DFT results

* NaCl-type ScSb, no spin: r2SCAN+rVV10 volume 25 Å³/atom; vs lab value: ScSb (Fm-3m): volume 24.87 Å³/atom (diffraction)
* βII-Li2ZnSiO4: HSE06 volume 10 Å³/atom